{"formula": "L21 AlTaCo2", "xc": "r2SCAN", "mean atomic volume [Å3/atom]": 13.0}
{"formula": "SnZnTi6", "sg": "P-6m2, No. 187", "xc": "r2SCAN", "mean atomic volume [Å3/atom]": 17.1}
{"formula": "Co2YSi", "sg": "Pnma, No. 62", "xc": "r2SCAN", "mean atomic volume [Å3/atom]": 15.3}
{"formula": "ordered Mg0.5Hg0.5F2", "sg": "P21/c, No. 14", "xc": "r2SCAN+rVV10", "mean atomic volume [Å3/atom]": 12.3}
{"formula": "Sc4Hf3O12", "sg": "P-1", "xc": "r2SCAN", "mean atomic volume [Å3/atom]": 11.6}
{"formula": "CsBeScSe3", "sg": "Cmcm", "xc": "r2SCAN", "mean atomic volume [Å3/atom]": 26.9}
{"formula": "CoY4Te", "sg": "Pnma, No. 62", "xc": "r2SCAN", "mean atomic volume [Å3/atom]": 26.3}
{"formula": "HfNi5", "sg": "F-43m", "xc": "r2SCAN", "mean atomic volume [Å3/atom]": 12.1}
{"formula": "ZrEr3N4", "sg": "Cmmm, No. 65", "xc": "r2SCAN", "mean atomic volume [Å3/atom]": 13.3}
{"formula": "MnKO4", "sg": "P21/c, No. 14", "case": "no spin", "observed": "MnKO4 (Pnma): volume 16.20 Å³/atom (diffraction)", "xc": "r2SCAN+rVV10", "mean atomic volume [Å3/atom]": 14.8}
{"formula": "Mg2SrP2", "sg": "P-3m1, No. 164", "xc": "r2SCAN", "mean atomic volume [Å3/atom]": 23.1}
{"formula": "AlFe4Ge", "sg": "P3m1, No. 156", "xc": "r2SCAN", "mean atomic volume [Å3/atom]": 12.1}